Calculated properties

At the PET-OMat-S (machine-learned potential) level, Cd4 S2 Te3 Zn1 in Cm shows a volume per atom of 30.4 Å³ per atom.
According to PBEsol, Ag1 Cu4 Ni1 in P-3m1 has a N(E) within ~0.2 eV of EF of 0.462 states/eV per atom, a spin polarization P close to the Fermi level of -11.86 %, a shear modulus (VRH average) of 57.43 GPa, a VRH Young's modulus of 154.3 GPa, a single-crystal elastic constant C11 of 270.9 GPa and a single-crystal elastic constant C12 of 126.2 GPa.
According to HSE06, the (100) face of uranium boron carbide in Cmcm (9.0 Å film) has a calculated band gap Eg of 0.00 eV.
At the HSE06 level, Bi3 O6 Sc1 in R-3 shows a calculated band gap Eg of 3.43 eV.
According to HSE06, a neutral Ca-on-Y antisite in Ca3 Pt4 Y1 in I4/mmm (32-atom cell, from the pure elements) (remark: doubtful: it includes the strain energy of another functional's geometry) has an E_f of 1.04 eV.
According to r²SCAN, a neutral Ca self-interstitial in filled skutterudite CaFe4Sb12 (34-atom cell) (remark: doubtful) has a maximum host-atom displacement Δr_max of 0.913 Å.
At the rev-vdW-DF2 level, the (110) face of Al1 Cr1 Fe2 in P4/mmm (3.9 Å film) (remark: doubtful) shows a magnetization M of 0.31 μB per atom.
According to PBEsol, Al3 As2 Ga1 Sb2 in Cmm2 has an empirically estimated Vickers hardness of 5.105 GPa, a longitudinal sound speed in the polycrystalline material of 4.935 km/s, a transverse sound velocity vt of the polycrystalline aggregate of 2.785 km/s and a Debye temperature from elastic wave velocities of 311.7 K.
At the PBEsol level, a Pd substitutional on Pt (next to 8 Pt and 4 V) in Pt3 V2 in I4/mmm (1 in 15) shows a N(E) within ~0.4 eV of EF of 0.811 states/eV per atom.
According to r²SCAN, a Ga substitutional on Al (next to 6 Al, 3 Co, 4 Ir and 1 Pt) in Al5 Co2 Ir2 Pt1 in P-1 (1 in 15) has a N(E) within ~0.4 eV of EF of 0.346 states/eV per atom.
According to r²SCAN+rVV10, the (100) surface of ScGeSe in P4/nmm (5.5 Å film) has a surface formation energy of 1.39 J/m2.
At the HSE06 level, the (100) surface of In2Ga3Sb5 in I-4m2 (8.9 Å film) shows an E_vac − E_CBM of 3.82 eV.
At the PBEsol level, As4 Ga5 P1 in I-4m2 shows a single-crystal elastic constant C13 of 51.28 GPa, a single-crystal elastic constant C33 of 113.9 GPa, a single-crystal elastic constant C44 of 56.92 GPa, a Poisson's ratio (Voigt–Reuss–Hill average) of 0.242, an empirically estimated Vickers hardness of 6.802 GPa and a longitudinal sound speed in the polycrystalline material of 5.093 km/s.
According to MS-PBEl, As4 Ba4 Bi3 Pd8 Sb1 in Amm2 has a N(E) within ~0.4 eV of EF of 0.424 states/eV per atom.
At the r²SCAN+rVV10 level, the (110) face of Fe1 Mg1 Sc2 in P4/mmm (6.6 Å film) (remark: doubtful: the cells may be in different spin or electronic states, so their differences needn't come from the stated change) shows a surface formation energy of 1.74 J/m2.
At the LDA level, strontium zirconium trioxide in Pmc21 shows a volume per atom of 13.4 Å³ per atom. In the lab, SrZrO3 (Pnma) shows a volume of 13.79 Å³/atom (diffraction).
According to PBEsol, Sb substituting for Si (4-fold site) in MgLa2Zn4Si3 in C222 (1 in 9) (remark: doubtful) has a N(E) within ~0.4 eV of EF of 0.373 states/eV per atom.
According to rev-vdW-DF2, a Sb substitutional on N in baddeleyite-type TaNO (1 in 16) has a calculated energy of the lowest unoccupied state relative to the highest occupied state of 0.681 eV.
At the HSE06 level, Sr2SnTe3 in C2/c shows a calculated band gap Eg of 1.94 eV.
According to PBEsol, Li2 Mg1 S2 Se2 Si1 in C2 has a calculated band gap Eg of 2.70 eV.
At the PBEsol level, C2 N1 Te3 Y6 in C2/m shows a ΔEf of -1.14 eV/atom.
At the MACE-MPA-0 (machine-learned potential) level, neutral O at an interstitial site in Ca4 N1 Pd2 in I4/mmm (35-atom cell, from the pure elements) shows an E_f of -3.12 eV.
At the PET-OMat-S (machine-learned potential) level, Ag1 Al1 Au2 in P4/mmm shows a volume per atom of 17.1 Å³ per atom.
According to PBEsol, the (101) face of Bi1 Lu2 O2 in I4/mmm (10.9 Å film) (remark: doubtful) has a work function Φ of 2.71 eV.